Simulation summary

## SnWS$_4$ (space group P3m1, No. 156)
LDA results
electronic density of states near the Fermi level (within about 0.2 eV): 0.258 states/eV per atom

## AcN (space group P6$_3$mc, No. 186), (0001)-plane biaxial strain: +1.5%
LDA results
electronic density of states near the Fermi level (within about 0.2 eV): 0.068 states/eV per atom

## AlSrSi (space group P-6m2, No. 187)
BLYP results
electronic density of states near the Fermi level (within about 0.2 eV): 0.406 states/eV per atom
average electron speed at the Fermi level: 5.638 10⁵ m/s

## TaW2MoN4 (space group Amm2)
BLYP results
electronic density of states near the Fermi level (within about 0.2 eV): 0.444 states/eV per atom

## WVCN (space group R3m, No. 160), -2% uniaxial deformation along [0001]
PW91 results
electronic density of states near the Fermi level (within about 0.2 eV): 0.485 states/eV per atom
average electron speed at the Fermi level: 4.192 10⁵ m/s
E$_{strained}$ − E$_{unstrained}$: 4.182 meV/atom
uniaxial stress (tension positive): -6.770 GPa

## GeNbCSn (space group P3m1)
LAK results
electronic density of states near the Fermi level (within about 0.2 eV): 0.599 states/eV per atom

## Ti5C2N3 (space group C2/m), +1.5% biaxial strain in the (001) plane, other dimensions held
PBE results
electronic density of states near the Fermi level (within about 0.2 eV): 0.365 states/eV per atom
E$_{strained}$ − E$_{unstrained}$: 9.034 meV/atom
mean in-plane normal stress in the tension-positive convention: 9.391 GPa

## NiCoFe$_2$ (space group P2/m, No. 10)
AM05 results
electronic density of states near the Fermi level (within about 0.2 eV): 1.013 states/eV per atom
spin polarisation near the Fermi level: -67.99 %
maximum local spin moment: 2.609 Bohr magnetons

## BN (space group P-6m2), started as WC type
rev-vdW-DF2 results
electronic density of states near the Fermi level (within about 0.2 eV): 0.219 states/eV per atom
average electron speed at the Fermi level: 8.606 10⁵ m/s
ΔE relative to P-6m2: 2536 meV/atom

## hexagonal WC (space group P-6m2), +3% biaxial strain in the (0001) plane
LDA results
electronic density of states near the Fermi level (within about 0.2 eV): 0.177 states/eV per atom
average electron speed at the Fermi level: 4.962 10⁵ m/s

## Heusler SnFeRu$_2$, (001)-plane biaxial strain: +1.2%
PBEsol results
electronic density of states near the Fermi level (within about 0.2 eV): 0.660 states/eV per atom
average electron speed at the Fermi level: 3.395 10⁵ m/s
spin polarisation near the Fermi level: 55.07 %
maximum local spin moment: 3.078 Bohr magnetons
E$_{strained}$ − E$_{unstrained}$: 3.701 meV/atom
mean in-plane normal stress in the tension-positive convention: 3.574 GPa
experiment: unstrained SnFeRu2 (Fm-3m): ordered moment = 3.16 μB (for Fe, 15 K, neutron powder diffraction)

## NiCoHfSi$_2$ (space group I-4m2, No. 119), +1.5% (100) biaxial strain, out-of-plane dimension fixed
PBE results
electronic density of states near the Fermi level (within about 0.2 eV): 0.533 states/eV per atom
spin polarisation near the Fermi level: 7.29 %
maximum local spin moment: 0.598 Bohr magnetons